DFT results

With PET-OMat-S (machine-learned potential), we obtain for IrAl$_5$ (R$\bar{3}$c) (ε$_{biax}$ = +1.6% in the (0001) plane) a volume of 15.4 Å³/atom.
Measurements on PtTe2 (P-3m1) find a volume of 24.43 Å³/atom (diffraction). Calculations on moncheite (platinum ditelluride) with LDA yield a volume of 23.5 Å³/atom.